Computed values

DFT-PBE gives La2SSe2 (P-6m2) (-2.4% biaxial strain in the (10-10) plane) an E(ε) − E(0) of 8.717 meV atom⁻¹ and an average in-plane stress (σxx + σyy)/2 (tensile > 0) of -1.666 GPa. vdW-DF-C09 gives delta-niobium(III) nitride (remark: doubtful) an average vF of 8.265 10⁵ m/s. PBE+D3(BJ) predicts that CdZnO2 (P3m1) (-1% biaxial strain in the (0001) plane) has an E(ε) − E(0) of 1.483 meV atom⁻¹ and an average in-plane stress (σxx + σyy)/2 (tensile > 0) of -1.348 GPa. DFT-PBEsol predicts that SrAl2TiO6 (P4/mmm) has an electron effective mass m* of 0.87 m₀. DFT-r2SCAN gives delafossite copper tantalum nitride (R-3m) (-1.2% biaxial strain in the (0001) plane) a perpendicular strain ε⊥ along the (0001) normal of 0.606 %. MACE-MPA-0 (machine-learned potential) gives Zn4As2Se (P-6m2) an elastic stiffness c11 of 78.53 GPa, an elastic stiffness c12 of 46.00 GPa, an elastic stiffness c13 of 4.22 GPa, an elastic stiffness c33 of 29.04 GPa and an elastic stiffness c44 of -6.98 GPa. DFT-PBE gives In3NPAs (P3m1) (+1.5% uniaxial strain along [0001]) an average volume per atom of 23.9 Å^3/atom. DFT-PBEsol gives Ga3NAs2 (P3m1) an average volume per atom of 18.8 Å^3/atom. r2SCAN+D3(BJ) predicts that a 2D form of silver monobromide has an IP of 6.65 eV. Stillinger-Weber (force field) gives zincblende gallium mononitride (F-43m) (at 1.5 GPa) an average volume per atom of 11.4 Å^3/atom. Measurements on GaN (P63mc) at ambient pressure find a volume of 11.52 Å³/atom (diffraction). DFT-PBE gives VMoS4 (C2/m) a computed band gap of 0.00 eV. PET-MAD-S 1.6 (machine-learned potential) predicts that calcium disilicide (Fm-3m) has an energy relative to the R-3m phase of 976.7 meV atom⁻¹. MACE-MPA-0 (machine-learned potential) gives W2MoSi6 (C2/m) (+1% biaxial strain in the (001) plane, other dimensions held) an E(ε) − E(0) of 5.737 meV atom⁻¹ and an average in-plane stress (σxx + σyy)/2 (tensile > 0) of 6.630 GPa. PET-OMAD-S+D3(BJ) (machine-learned potential) predicts that θ-Al2O3 (C2/m) (+2% biaxial strain in the (001) plane) has a softest optical mode frequency at q = 0 (negative if unstable) of 186.5 cm⁻¹. DFT-r2SCAN gives h-boron nitride (P6_3/mmc) (-1% uniaxial strain along [11-20]) a computed band gap of 4.18 eV. In the lab, unstrained BN (hexagonal layered, P63/mmc) shows a band gap of 6.08 eV (two-photon excitation spectroscopy). r2SCAN+D3(BJ) gives delta-HAlO2 (Pmn2_1) (remark: doubtful: it includes the strain energy of another functional's geometry) a formation energy from the elements of -2.56 eV atom⁻¹. As measured, HAlO2 (boehmite, Cmcm) has a formation enthalpy of -996.4 kJ/mol (298.15 K).